Calculated properties

compound  symmetry  case  method  remark  result  experimental value
cobalt aluminate spinel  -  neutral vacant Co site (Va_Co), periodic cell with 28 atoms  GGA-PBEsol  -  calculated widest gap near the Fermi level 0.603 eV; calculated gap between filled and empty levels 0.000 eV  CoAl2O4 (Fd-3m): band gap = 3.9 eV (powder, nanostructure, diffuse reflectance)
BiSbSe3  -  neutral vacant Sb site (Va_Sb) in a sheet, 35-atom supercell, referenced to the pure elements  DFT-LDA  -  formation energy 2.50 eV  -
tetragonal Al5Cu2NiCo2  P4mm  -  r2SCAN meta-GGA  -  density of states within about 0.4 eV of the Fermi level 0.293 states/eV per atom; spin polarisation near the Fermi level 5.15 %; largest spin moment on one atom 0.754 μB  -
rhombohedral AlInCdO4  R3m  -  WC  doubtful: it includes the strain energy of another functional's geometry  formation energy -1.93 eV/atom  -
(11-20) trigonal NbYBe2Si2 surface  P-3m1  5.6 Å thin film  r2SCAN meta-GGA  -  calculated band gap 0.00 eV  -
ScAl3N4  Pm-3m  -  GGA-PBEsol  -  bulk modulus 242 GPa  -
HfOS  P213  -  HSE06@PBE  -  calculated band gap 4.10 eV  -
TaVN2  P-6m2  -  MACE-MPA-0 (machine-learned potential)  -  volume 9.9 Å³/atom  -